Within r2SCAN meta-GGA, Nb6Fe7 μ phase is found to have a ΔHf of -0.03 eV atom⁻¹. Within r2SCAN meta-GGA, the (110) surface of In3AlP4 in P-43m is found to have a specific surface energy of 0.79 J/m^2. Rb3Au2Br in P4/mmm was studied in r2SCAN meta-GGA, where its volumetric mass density equals 5.81 g/cc and its cohesive energy (E_coh) equals 2.59 eV atom⁻¹. Al2Si2O7 in C2/c was studied in derived from the RPA on the volume (on r2SCAN's orbitals), where its density (RPA) equals 3.166 g/cc. In the lab, Al2Si2O7 (metakaolinite) shows a density of 2.6 g/cm³ (298 K). The (10-10) surface of Ti3GeN2 in P63/mmc was studied in DFT (PBEsol), where its specific surface energy equals 1.71 J/m^2. CaSb4Te7 in P-3m1 was studied in HSE06 hybrid DFT, where its calculated direct gap Eg^dir equals 0.61 eV. Within r2SCAN meta-GGA, ThTe in Pm-3m is found to have a B0 of 87 GPa. Measurements on it find a bulk modulus of 102 GPa (high-pressure X-ray diffraction). Within r2SCAN+rVV10, Al8BiAs7 in F-43m is found to have a B0 of 72 GPa. Tl2Cr3Te6 in C2/m was studied in r2SCAN+rVV10 (remark: the magnetic order is undecided), where its magnetization M equals 0.77 μ_B/atom. Within r2SCAN meta-GGA, CrTi3S6 in R-3 is found to have a volumetric mass density of 3.64 g/cc, an energy relative to competing phases of 2 meV atom⁻¹, a cohesive energy (E_coh) of 5.02 eV atom⁻¹ and a DOS at the Fermi level of 0.42 per eV per atom. Within r2SCAN+rVV10, Ag3HfTe4 in P-43m is found to have a ΔHf of -0.32 eV atom⁻¹. Within r2SCAN+rVV10, the (01-12) surface of AgTaF6 in R-3 is found to have a specific surface energy of 0.21 J/m^2. Within PBEsol+DMFT at 600 K, Mn2SiB2 in Cmmm (double counting: following, bands: pbesol, kelvin: 600) is found to have a magnetic-ion contribution to the states at the poorer edge of the DMFT gap (0 if there is no gap or a wide band sets it) of 0.00 %. FePd7 in I4/mmm was studied in r2SCAN meta-GGA, where its ΔHf equals -0.11 eV atom⁻¹. paraelectric LiNbO3 in R-3c was studied in r2SCAN meta-GGA, where its rigidity modulus equals 103 GPa and its Young modulus equals 253 GPa. Measurements on LiNbO3 (R3c) find a shear modulus of 68 GPa and a Young's modulus of 170 GPa. Li2Ca4Si4O13 in P-1 was studied in HSE06 hybrid DFT, where its calculated direct gap Eg^dir equals 6.29 eV. FePd5 in Cmmm was studied in OFR2, where its magnetization M equals 0.85 μ_B/atom. Within r2SCAN+D4, LiBiGeTe3 in P3m1 is found to have a ΔHf of -0.40 eV atom⁻¹. CoOF in Pmn21 was studied in r2SCAN+U, where its atomic volume equals 10.5 A^3/atom. Ti2FeRu3Rh2B2 in P2/m was studied in r2SCAN meta-GGA, where its magnetization M equals 0.03 μ_B/atom. When Ti2FeRu3Rh2B2 (P4/mbm) is measured, the saturation moment per atom is 0.17 μB (5 K, at 7 T). Within r2SCAN meta-GGA, the (10-13) surface of Cu2ZrSn in P63/mmc is found to have a WF of 4.14 eV. Be2GeSiN4 in I-4 was studied in r2SCAN meta-GGA, where its volumetric mass density equals 4.15 g/cc, its energy relative to competing phases equals 7 meV atom⁻¹ and its cohesive energy (E_coh) equals 5.49 eV atom⁻¹. Within rev-vdW-DF2, Pt2S3 in Pmmn is found to have a volumetric mass density of 7.71 g/cc, an energy relative to competing phases of 228 meV atom⁻¹ and a DOS at the Fermi level of 0.44 per eV per atom. Sc6SbSe5 in C2/m was studied in r2SCAN+rVV10, where its rigidity modulus equals 46 GPa and its Young modulus equals 116 GPa.